## cubic Sn3Sb4 (#220), at 20 GPa
DFT (PBE) results
calculated band gap: 0.00 eV

## NaBiCl4, two-dimensional crystal
hybrid DFT (HSE06) results
calculated band gap: 3.80 eV

## Ga8Se7S (P3m1), -2.4% biaxial strain in the (0001) plane
TASK results
calculated band gap: 2.23 eV

## cubic perovskite CaHfO3, at 9 GPa
GW (G0W0@LDA) results
calculated band gap: 5.90 eV

## 3C-SiC (F-43m), -2% biaxial strain in the (001) plane
GFN1-xTB (tight binding) results
calculated band gap: 1.81 eV
observed: unstrained SiC (3C, F-43m): band gap = 2.2 eV (bulk)

## LaLuO3 (P3m1), -1.6% uniaxial strain along [0001]
HSE06@PBE results
calculated band gap: 5.98 eV
observed: LaLuO3 (Pnma): optical gap = 5.6 eV (at an unstated temperature, on a single crystal)

## rhombohedral ScCu3Se3 (#148), at 15 GPa
HSEsol results
calculated band gap: 1.41 eV

## zinc-blende GaN (#216), +0.8% uniaxial strain along [001]
hybrid DFT (HSE06) results
calculated band gap: 2.75 eV
observed: unstrained GaN (cubic, F-43m): band gap = 3.3 eV

## orthorhombic CuAl2 (#65)
PW91 results
calculated band gap: 0.00 eV
observed: CuAl2 (CuAl2 type, I4/mcm): band gap = 0 eV (a metal, no gap)

## rhombohedral InGa2N3 (#146), +2.4% biaxial strain in the (0001) plane
rev-vdW-DF2 results
calculated band gap: 0.51 eV

## monoclinic B6N5P (#8), +2% biaxial strain in the (010) plane, other dimensions held
GFN1-xTB (tight binding) results
calculated band gap: 3.31 eV

## SnSiS4 (I-4)
DFT (PBE) results
calculated band gap: 2.20 eV

## trigonal Sc2InN3 (#164), -1.2% biaxial strain in the (0001) plane
HSE03 results
calculated band gap: 1.84 eV

## defect chalcopyrite CdGa2Se4 (#82), -1% biaxial strain in the (001) plane
DFT (PBEsol) results
calculated band gap: 1.26 eV
observed: unstrained CdGa2Se4 (defect chalcopyrite, I-4): band gap = 2.43 eV (298 K)

## hexagonal LaZn3Si2 (#191), started as P6/mmm
rev-vdW-DF2 results
calculated band gap: 0.00 eV

## trigonal CaCd2P2 (#164), at 1.5 GPa
GW (G0W0@PBE) results
calculated band gap: 1.52 eV
observed: CaCd2P2 (P-3m1) at ambient pressure: band gap = 1.58 eV (powder, photoluminescence)

## MnPS3 (C2/m)
hybrid DFT (HSE06) results
calculated band gap: 2.75 eV
observed: band gap = 3.0 eV (monoclinic)

## tetragonal Zr3GeO8 (#115)
DFT (PBE) results
calculated band gap: 1.07 eV

## tetragonal ZrNbN2 (#141), +3% biaxial strain in the (001) plane
DFT (PBE) results
calculated band gap: 0.00 eV

## monoclinic K2Bi4S7 (#15)
WC results
calculated band gap: 1.28 eV

## trigonal W2Mo2SSe7 (#156)
PBE+D3(BJ) results
calculated band gap: 0.56 eV

## trigonal ScGe2SbTe5 (#156), +0.75% shear strain between [11-20] and [0001]
DFT (LDA) results
calculated band gap: 0.38 eV

## trigonal ordered GaTe0.25Se0.75 (#156)
PBEsol+D3(BJ) results
calculated band gap: 0.40 eV

## tetragonal SrPd2AsGe (#107)
DFT (LDA) results
calculated band gap: 0.00 eV